rSCAN run on In2Al2Sb3As in P-4m2 (remark: doubtful: it includes the strain energy of another functional's geometry) finished: formation enthalpy = -0.29 eV atom⁻¹
r2SCAN run on 9R-BaRuO3 in R-3m, +0.8% uniaxial strain along [0001] finished: cell volume per atom = 13.8 Å³/atom [measured: unstrained BaRuO3 (R-3m): volume 13.78 Å³/atom (diffraction)]
optB88-vdW run on magnesium hafnium carbide MgHf2C in R-3m finished: DOS near EF (about ±0.2 eV) = 0.452 states/eV per atom, average Fermi velocity = 3.707 10⁵ m/s, energy relative to the P63/mmc phase = -20.35 meV atom⁻¹
vdW-DF2 run on RhAl4 in R-3m finished: calculated VBM–CBM gap = 0.00 eV
PET-OMat-S (machine-learned potential) run on yttrium scandium gallium nitride YScGa2N4 in P4/mmm (remark: without LO-TO splitting) finished: highest Γ-point phonon frequency = 592 cm⁻¹
PBEsol run on Ti2HfZn in I4/mmm finished: electron-phonon resistivity at 300 K = 46.9 μΩ-cm
r2SCAN run on Mg3CuS3Se in Cm, with the lattice vectors of Mg3CdS3Se (remark: without LO-TO splitting) finished: highest Γ-point phonon frequency = 324 cm⁻¹
AM05 run on magnesium cadmium zinc selenide MgCdZnSe3 in P1 finished: calculated VBM–CBM gap = 1.63 eV
MS-PBEl run on Ir6Zn3Al2Ga intermetallic in Immm, [001]–[010] shear strain: +1.2% finished: calculated VBM–CBM gap = 0.00 eV
PET-OMat-S (machine-learned potential) run on RuCuAl2 intermetallic in Cmme finished: cell volume per atom = 13.5 Å³/atom
HSE06 run on magnesium hafnium oxide Mg6HfO8 in Fm-3m finished: calculated VBM–CBM gap = 6.19 eV
vdW-DF2 run on lanthanum aluminum germanide LaAlGe in I41md (remark: doubtful: it includes the strain energy of another functional's geometry) finished: formation enthalpy = -0.57 eV atom⁻¹